Computed values

According to HSE06, Cd2STe (R3m) (R3m configuration, 50% heteroatomic pairs) has a calculated band gap Eg of 0.92 eV.
According to MACE-MPA-0 (machine-learned potential), CaAuAg3 (I4mm) has an average volume per atom of 22.4 Å³/atom.
According to PBEsol, orthorhombic Ag3Sn (applied [010]–[001] shear of +1.5%) has a DOS within ~0.2 eV of EF of 0.280 states/eV per atom, a strain energy of 0.367 meV atom⁻¹ and a τ_shear of 0.420 GPa.
According to MS-B86bl, Hf3Nb3N4O6 (Amm2) (remark: doubtful: the average over energy may be far from the value at the Fermi level itself, and can even change the other way) has a DOS within ~0.4 eV of EF of 0.267 states/eV per atom.
At the LDA level, CoAu2In2 intermetallic (P3m1) shows a magnetic moment per atom of 0.17 μB per atom.
According to PBEsol, Ru3Co4Ga (P4/mmm) has a ΔHf of 0.06 eV/atom.
At the PBEsol level, IrCu3 intermetallic (C2/m) shows a calculated band gap Eg of 0.00 eV.
At the HSE06 level, Ti3VC2P2 (P-3m1) (+2.4% strain applied along the [0001] axis) shows an average volume per atom of 12.0 Å³/atom.
According to SOGGA11, Ta3PdAu2 (P4/mmm) has a ΔHf of -0.21 eV/atom.
At the QSGW level, TiRuAl2 intermetallic (F-43m) shows a calculated smallest direct gap of 0.840 eV.
At the r2SCAN level, SrLi2Pt (Cmcm) shows a mass per unit volume of 5.435 g cm⁻³, a mean nearest-neighbor separation of 2.753 Å, a unit-cell edge length a of 4.226 Å, a b lattice parameter of 10.78 Å, a c-axis length of 7.955 Å and a mean Pt-site bond distance (CN = 6) of 2.652 Å.
According to WC, TiV4Mo intermetallic (Cmmm) has a calculated band gap Eg of 0.00 eV.
At the HSE06 level, AgSbS2 (Pnma) (+1% (010) biaxial strain) shows a calculated smallest direct gap of 1.974 eV, a directional harmonic mean hole mass ⟨1/mh*⟩⁻¹ of 1.389 m_e, a strain energy of 0.766 meV atom⁻¹ and an average in-plane stress (σxx + σyy)/2 (tensile > 0) of 0.623 GPa. Experimentally, unstrained AgSbS2 (miargyrite, monoclinic, Cc) has a band gap of 1.72 eV (powder, diffuse reflectance spectroscopy).
At the r2SCAN level, Mo2RhNi (Pmmn) (+2.25% biaxial strain in the (001) plane, other dimensions held) shows a mean nearest-neighbor separation of 2.656 Å, a minimum first-shell distance around Rh of 2.702 Å and a first-shell Rh bond distance (max.) of 2.827 Å.
According to LMBJ, KTaO3 (Pm-3m) (-2% biaxial strain in the (110) plane) has an electron effective mass m* of 0.53 m_e. Measurements on KTaO3 (Pm-3m) find an electron mass of 0.5 m_e (density-of-states, degenerate n-type, Schottky barrier tunnelling).
At the PET-OMAD-S+D3(BJ) (machine-learned potential) level, C28H16S2 (P21/c) (at 6 GPa) shows an average volume per atom of 7.7 Å³/atom. As measured, C28H16S2 (P21/c) at ambient pressure has a volume of 10.14 Å³/atom (113 K, diffraction).